* In2Cd3SiO8 (No. 8): WC (remark: doubtful: it includes the strain energy of another functional's geometry) formation energy from the elements -1.40 eV atom⁻¹
* Th2SbN2 (No. 139), (001) in-plane biaxial strain of -2%: DFT-r2SCAN cell length a 3.970 Å, c-axis length 14.12 Å, ρ_calc 9.160 g cm⁻³, average nearest-neighbor distance 2.583 Å, minimum distance from Sb to its nearest neighbors 3.653 Å, first-shell Sb bond distance (max.) 4.049 Å [measured: unstrained Th2SbN2 ((Na0.25Bi0.75)2O2Cl type, I4/mmm): density 9.17 g/cm³ (X-ray density); unstrained Th2SbN2 (I4/mmm): a = 4.049, c = 13.57 Å (X-ray diffraction)]
* niobium zirconium nitride (Nb3Zr2N5) (No. 166): DFT (LDA) cell volume per atom 10.8 Å3/atom
* BaTaO3 (Pm-3m): SCAN formation energy from the elements -3.13 eV atom⁻¹
* cadmium beryllium sulfide (Cd3Be2S5) (No. 160): DFT-PBE harmonic mean of the directional hole effective masses 0.472 m0
* tantalum silicide (TaSi2) (No. 139): DFT-PBE ρ_calc 8.905 g cm⁻³, average nearest-neighbor distance 2.687 Å, cell length a 3.282 Å, c-axis length 8.211 Å, mean Ta-site bond distance (CN = 10) 2.706 Å [measured: TaSi2 (C40, P6222): density 9.14 g/cm³]
* Hf2ZrTiO8 (C2/m), -1.5% biaxial strain in the (001) plane: PET-OMAD-S+D3(BJ) (machine-learned potential) cell volume per atom 11.6 Å3/atom
* SnCdNSb (No. 156): PET-OMat-S (machine-learned potential) Hill-averaged shear modulus G_H 15.50 GPa, modulus of elasticity (Hill average) 41.94 GPa, C11 80.80 GPa, C12 29.83 GPa, C13 28.89 GPa, C33 89.78 GPa
* magnesium cobalt oxide (MgCoO3) (No. 148): SevenNet-0 (machine-learned potential) bulk elastic modulus 120 GPa
* Zn2SSe (No. 115): r2SCAN+D3(BJ) bulk elastic modulus 75 GPa
* HgZnBr4, sheet, on the lattice of CdZnBr4: HSEsol theoretical direct band gap 3.152 eV
* lithium indium chloride (Li2InCl5) (No. 87): DFT-PBE theoretical direct band gap 2.962 eV
* rubidium lithium sulfide (RbLiS) (No. 129): HSE06+D3(BJ) theoretical direct band gap 4.110 eV
* InGa (Pm-3m): DFT-PBEsol cell volume per atom 21.7 Å3/atom
* CoZnO2 (R-3m), started as C2/m: DFT (LDA) (remark: doubtful: it includes the strain energy of another functional's geometry) total energy with respect to the P3m1 structure 74.49 meV per atom
* cadmium cobalt manganese oxide (Cd3CoMn8O16) (No. 21): PBE+U formation energy from the elements -1.86 eV atom⁻¹